Simulation summary

Q: What does DFT-PBEsol give for NaSnIrH6 [P3m1, No. 156]?
A: The static dielectric constant is 44.3.

Task: estimate the SOGGA result for Be2Si2AsP3 [C2, No. 5] (remark: doubtful: it includes the strain energy of another functional's geometry).
Answer: energy of mixing from BeSiP2 and BeSiAs2 in the I-42d structure 3.924 meV/atom

Q: What does DFT-r2SCAN give for Sc3Bi2 [R-3m, No. 166]?
A: The density is 6.762 g/cm³, the mean distance to the nearest neighbour is 2.972 Å, the lattice constant a is 6.593 Å, the lattice constant c is 21.64 Å and the mean distance from the Sc site to its 11 nearest neighbours is 3.226 Å.

Task: estimate the DFT-PBEsol result for Ba2GaBiO6 [Fm-3m, No. 225].
Answer: shear modulus (Hill average) 78.10 GPa, Young's modulus (Hill average) 195.3 GPa, elastic constant C11 216.9 GPa, elastic constant C12 86.95 GPa, elastic constant C44 88.33 GPa and Poisson's ratio (Hill average) 0.250

Q: What does DFT-PBEsol give for CaLaNi2Si4 [Amm2, No. 38] ((100)-plane biaxial strain: +3%, cell clamped out of plane)?
A: The lowest optical phonon at the zone centre (negative if imaginary) is 107.7 cm⁻¹.

Task: estimate the DFT-HSE06 result for SrCa2F6 [P-31m, No. 162] (biaxial ε∥ = +1.6%, (0001) plane).
Answer: lattice constant a 6.046 Å, lattice constant c 4.871 Å, density 3.034 g/cm³, mean distance to the nearest neighbour 2.295 Å, shortest distance from F to its first shell of neighbours 2.274 Å and longest distance from F to its first shell of neighbours 2.464 Å

Task: estimate the EAM (force field) result for AgTi4 [I4/mmm, No. 139].
Answer: elastic constant C44 50.81 GPa, Poisson's ratio (Hill average) 0.354, longitudinal speed of sound in a polycrystal 5.021 km/s, transverse speed of sound in a polycrystal 2.385 km/s and elastic Debye temperature 305.3 K

Task: estimate the DFT (LDA) result for η-Ti3N2 [R-3m, No. 166] (10 GPa).
Answer: density of states within about 0.2 eV of the Fermi level 0.501 states/eV per atom

Q: What does DFT-r2SCAN give for CsKBr2 [R-3m, No. 166] (3 GPa) (remark: without LO-TO splitting)?
A: The highest zone-center phonon is 154 cm⁻¹.

Q: What does DFT-HSE06 give for TaNb5N6 [P-62m, No. 189]?
A: The volume is 10.5 Å³ per atom.

Q: What does DFT-PBEsol give for Ba2MgSi [Amm2, No. 38]?
A: The formation energy is -0.21 eV per atom.

Q: What does SCAN give for β-mercury sulfide [F-43m, No. 216] (uniaxial strain ε = -1% along [001])?
A: The volume is 25.8 Å³ per atom.
Experiment gives unstrained HgS (F-43m) a volume of 25.05 Å³/atom (diffraction).

Q: What does DFT-HSE06 give for molybdenum phosphide [P-6m2, No. 187] (remark: without LO-TO splitting)?
A: The highest zone-center phonon is 423 cm⁻¹.
In experiments on MoP (P-6m2), the highest zone-centre phonon is 409 cm⁻¹ (single crystal, Raman at room temperature).

Q: What does DFT-PBEsol give for BaCu2TiO3Se [P1] (remark: doubtful)?
A: The hole mass (harmonic mean over directions) is 3.490 m_e.

Q: What does DFT-r2SCAN give for Ru2CO [R3m]?
A: The formation energy is 0.10 eV per atom.

Q: What does PET-OMat-S (machine-learned potential) give for beta-lutetium pyrosilicate?
A: The volume is 12.7 Å³ per atom.
In the lab, it shows a volume of 12.51 Å³/atom (293 K, diffraction).

Task: estimate the MACE-MPA-0 (machine-learned potential) result for AuCu5Sn2 [I4/mmm, No. 139].
Answer: bulk modulus 110 GPa

Task: estimate the DFT-HSE06 result for Mg4Sb2O [I4/mmm, No. 139] (cell parameters taken from Mg4Bi2O).
Answer: mean distance to the nearest neighbour 2.427 Å and mean distance from the Sb site to its 9 nearest neighbours 3.067 Å

Q: What does DFT-HSE06 give for SbInO3 [R3c, No. 161]?
A: The calculated band gap is 4.10 eV.

Q: What does DFT-PBEsol give for Al7GaP3As4Sb [Pm]?
A: The bulk modulus is 74 GPa.

Q: What does TASK give for YLuO3 [Pnma, No. 62]?
A: The calculated band gap is 6.16 eV.

Task: estimate the DFT-PBEsol result for Ag3NbSe4 [P-43m, No. 215].
Answer: bulk modulus 26 GPa

Task: estimate the OFR2 result for Y3O4I [P4/mmm, No. 123].
Answer: volume 17.5 Å³ per atom

Q: What does DFT-HSE06 give for infinite-layer SrCuO2 [P4/mmm, No. 123] (applied [110]–[001] shear of +4.5%)?
A: The calculated band gap is 0.00 eV.
In the lab, unstrained SrCuO2 (phase not stated) shows an optical gap of 1.8 eV (charge-transfer gap).

Q: What does DFT-r2SCAN give for MnFePt4Ni4 [P2/m, No. 10] (remark: not the ground state)?
A: The volume is 13.3 Å³ per atom.

Q: What does HSEsol give for Fe8Co2GaSn [I4/mmm, No. 139]?
A: The calculated band gap is 0.00 eV.

Q: What does DFT-r2SCAN give for K2NaAu3C6 [C2/m, No. 12]?
A: The hole mass (harmonic mean over directions) is 0.747 m_e, the highest zone-centre vibration of the computed cell is 2030 cm⁻¹ and the energy of mixing from NaAuC2 and KAuC2 in the P4/mmm structure is 13.22 meV/atom.

Task: estimate the DFT-PBEsol result for lanthanum yttrium oxide [P-3m1, No. 164] (5 GPa).
Answer: volume 14.1 Å³ per atom

Q: What does MN12-L give for skippenite (Bi2Se2Te) [R-3m, No. 166] (1.5 GPa)?
A: The calculated smallest direct gap is 0.953 eV.
Experimentally, Bi2Se2Te (alloy, R-3m) at ambient pressure has a band gap of 0.25 eV (ARPES at 10-80 K).

Q: What does DFT-r2SCAN give for CdZn3S4 [Amm2, No. 38] (biaxial ε∥ = -1.6%, (001) plane)?
A: The lowest optical phonon at the zone centre (negative if imaginary) is 47.22 cm⁻¹, the mean electronic relative permittivity is 5.482 and the long-wavelength refractive index (mean over directions) is 2.341.

Task: estimate the PET-OMat-S (machine-learned potential) result for NiAg5 [Cmmm, No. 65].
Answer: formation energy 0.11 eV per atom

Task: estimate the DFT-HSE06 result for BaCaNi2Ru2Ge4 [C222, No. 21].
Answer: density of states within about 0.2 eV of the Fermi level 0.268 states/eV per atom